formula	space group	theory	remark	volume [Å³/atom]	experiment
BaZnAl2	R-3m, no. 166	r²SCAN+D3(BJ)-ATM	-	25.8	-
Zr2TiCo2Si3	Cmc21, no. 36	hybrid DFT (HSE06)	-	14.6	-
Ra2Bi3SbO12	C2, no. 5	DFT-PBEsol	doubtful: the cell isn't fully relaxed	17.6	-
IrRh2S8	P-1, no. 2	DFT (r2SCAN)	-	16.7	-
La4Al2O	I4/mmm, no. 139	DFT-PBEsol	-	27.4	-
Hf4Ta4MnRu7	P-43m	SevenNet-l3i5 (machine-learned potential)	-	16.4	-
Ta2Co3Al3	P-4m2, no. 115	DFT-PBEsol	-	13.4	-
Ba3SrS2H4	Cm, no. 8	r²SCAN-L	-	24.3	-
Mg2TeS5	C2/c, no. 15	PET-OMat-S (machine-learned potential)	-	22.7	-
Ca2Nb4IrPt3	Amm2, no. 38	BEEF-vdW	doubtful: it relaxed to a cell whose proportions differ from the given one's by over 8%	21.2	-
Sr4CuAg3Zn2	Cm, no. 8	BEEF-vdW	-	28.1	-
ScPd2Ga	P63/mmc, no. 194	DFT (r2SCAN)	-	17.0	ScPd2Ga (Fm-3m): volume 15.97 Å³/atom (diffraction)
PbSn3S4	Pm, no. 6	r²SCAN+rVV10	-	24.6	-
Ti6Cd2P	P-62m, no. 189	PET-OMat-S (machine-learned potential)	-	17.6	-
SnZnGe2O6	C2/c, no. 15	DFT (r2SCAN)	-	14.6	-
monoclinic TaTe2	C2/m, no. 12	DFT (LDA)	-	25.1	volume 26.32 Å³/atom (diffraction)